Computed values

In the lab, TaTe2 (C2/m) shows a plasma energy of 2.83 eV (in the basal plane, 300 K, ab-plane reflectance). r2SCAN, from the optical spectrum gives 2H-TaTe2 a free-carrier plasma energy of 2.25 eV.
r2SCAN, from the optical spectrum predicts that TiMo3N4 (Pm-3m) has a free-carrier plasma energy of 6.07 eV.
r2SCAN, from the optical spectrum predicts that Zr3NbC4 (R-3m) has a free-carrier plasma energy of 4.22 eV.
r2SCAN+rVV10, from the optical spectrum predicts that KBaAg2Te4 (I4mm) has a free-carrier plasma energy of 4.46 eV.
r2SCAN+rVV10, from the optical spectrum predicts that GeNbTe6 (Pm) has a free-carrier plasma energy of 3.17 eV.
r2SCAN+rVV10, from the optical spectrum predicts that ScHfSb (P4/nmm) (wavelength: 775, thickness: 10) has a free-carrier plasma energy of 3.44 eV.
r2SCAN, from the optical spectrum gives NiCuAl (Cmcm) a free-carrier plasma energy of 6.19 eV.
r2SCAN, from the optical spectrum gives Sc3IrO (Cmcm) a free-carrier plasma energy of 2.38 eV.